First-principles data

scheelite-type ZrSiO₄ by GGA-PBEsol => static k value 15.7; vs observed: ZrSiO4 (phase not stated): static permittivity = 12 (293 K)
SrCa₅SnGeO₂ [Amm2] by SevenNet-0 (machine-learned potential) => K_0 53 GPa
HfMoO₅ (010) surface [Cm], 5.7 Å thick film by r²SCAN => VBM depth below vacuum 7.10 eV
NbMoAs4 [C2/m], (100) surface, 8.4 Å film by PET-OMat-S (machine-learned potential) => specific surface energy 0.20 J m⁻²
A15 Cr₃Pt [Pm-3n], neutral Pt monovacancy, 32-atom supercell by GGA-PBEsol => near-Fermi-level density of states (DOS, window half-width ≈ 0.4 eV) 1.278 states/eV per atom, spin polarization near the Fermi level 0.43 %, largest local magnetic moment (spin contribution) 0.216 μ_B
Al₂BAs₃ (11-20) surface [P3m1], 3.8 Å thick film by GGA-PBEsol => VBM depth below vacuum 5.49 eV
PdNiSi₂ (100) surface [Pmn2₁], 11.9 Å thick film by GGA-PBE (remark: doubtful: it includes the strain energy of another functional's geometry) => specific surface energy 1.53 J m⁻²
Cr₂I₅Cl, atomically thin sheet by r²SCAN => largest local magnetic moment (spin contribution) 2.936 μ_B
Pt3SSe5 [Cm], Sb substituting for Se (site 5 of 5), 1 in 15 by r²SCAN (remark: doubtful: the average over energy may be far from the value at the Fermi level itself, and can even change the other way) => near-Fermi-level density of states (DOS, window half-width ≈ 0.4 eV) 0.199 states/eV per atom
Mg5Au [R32], neutral Mg vacancy (next to 2 Au and 10 Mg), 24-atom cell by r²SCAN+rVV10 => near-Fermi-level density of states (DOS, window half-width ≈ 0.4 eV) 0.341 states/eV per atom
BaCa₂Sb₂ (11-20) surface [P-3m1], 7.6 Å thick film by HSE06@PBE => conduction band minimum below the vacuum level 2.59 eV
GaVC₂ [P1], Ge atom occupying a Ga lattice site (site 5 of 5), 1 in every 10 substituted by GGA-PBEsol => ΔE_sub -0.40 eV
NiAs2O6 [P-31m] by SevenNet-0 (machine-learned potential) => atomic volume 10.2 Å³ per atom
ZnTe [Imm2], neutral Zn monovacancy, (110) biaxial strain ε = -3%, 32-atom cell, Te-rich limit by PET-MAD-S 1.6+D3(BJ) (machine-learned potential) => ΔE_f 1.31 eV
phi-AgIn2 [I4/mcm], neutral N interstitial, 24-atom cell, Ag-rich by GGA-PBEsol (remark: doubtful: it includes the strain energy of another functional's geometry) => ΔE_f 1.12 eV
Cs₂AgInBr₆ [I4/mmm], Cl atom occupying a Br lattice site, 1 in every 18 substituted by GGA-PBE => lattice parameter a 7.915 Å, unit-cell edge length c 11.17 Å, average distance from the dopant site to its 2 nearest neighbors 2.740 Å, relative change in mean atomic volume -0.663 %
TiMoSi₄ (110) surface [F222], 8.2 Å thick film by GGA-PBEsol => E_vac − E_F 4.31 eV
MnPS₃ [C2/m], atomically thin sheet, 1 ML by rev-vdW-DF2 (remark: not the ground state) => E_vac − E_F 5.42 eV; vs observed: MnPS3 (layered MPS3 structure, C2/m): work function = 5.45 eV (few layers, 13 layers, (001) face, ARPES secondary electron cutoff)
GeSi₃O₈ [C2], neutral O monovacancy (site 2 of 4), 24-site supercell, all Δμ = 0 relative to the elemental phases by LDA => ΔE_f 4.42 eV
LiTi₂O₄ [Imm2] by r²SCAN => lattice parameter a 3.804 Å, length of lattice vector b 4.033 Å, unit-cell edge length c 9.034 Å
ZrTiSi₂Ge₂ [P2] by SCAN => near-Fermi-level density of states (DOS, window half-width ≈ 0.4 eV) 0.327 states/eV per atom
Mn₂Ru₃ [Immm] by GGA-PBE (remark: not the ground state) => near-Fermi-level density of states (DOS, window half-width ≈ 0.2 eV) 1.151 states/eV per atom, spin polarization near the Fermi level -5.32 %, largest local magnetic moment (spin contribution) 1.817 μ_B
GaAl₂As₂P (11-20) surface [P3m1], 7.9 Å thick film by HSE06@PBE => theoretical band gap E_g 1.88 eV
Ir₂AlGa [P4/mmm] by GGA-PBEsol => density 14.70 g/cc, mean NN distance 2.605 Å, average bond length from Ga to its 8 closest atoms 2.605 Å, average bond length from Al to its 8 closest atoms 2.605 Å
Na₄AgCl₅ (100) surface [Immm], 6.0 Å thick film by PBE+D3(BJ) => theoretical band gap E_g 1.47 eV
MgZnCl4 [P2/m], sheet, 2 layers by PBE+D3(BJ) => mean NN distance 2.480 Å, thickness excluding van der Waals radii 8.659 Å, mean layer spacing 5.882 Å
L12 TiPt₃ by LDA (remark: doubtful) => near-Fermi-level density of states (DOS, window half-width ≈ 0.2 eV) 0.375 states/eV per atom
ZrTiSiGe [P2₁/m] by GGA-PBEsol => shortest nearest-neighbor distance 2.404 Å
ScInGa2O6 [P-3m1], (10-10) surface, 8.6 Å film by GGA-PBE => VBM depth below vacuum 6.35 eV
K₂NaNb₃O₉ [P3m1] by AM05 (remark: doubtful: it includes the strain energy of another functional's geometry) => energy relative to the composition-weighted average of KNbO₃ and NaNbO₃ in their R3m forms 1.628 meV per atom
hexagonal close-packed Pt (10-10) surface, 12.0 Å thick film by PET-MAD-S 1.6 (machine-learned potential) => specific surface energy 1.14 J m⁻²; vs observed: Pt (Fm-3m): mean surface energy = 2.28 J/m² (polycrystal)
Fe₂RhCo [Cmcm] by GGA-PBE => near-Fermi-level density of states (DOS, window half-width ≈ 0.2 eV) 0.913 states/eV per atom, spin polarization near the Fermi level -72.52 %, largest local magnetic moment (spin contribution) 2.953 μ_B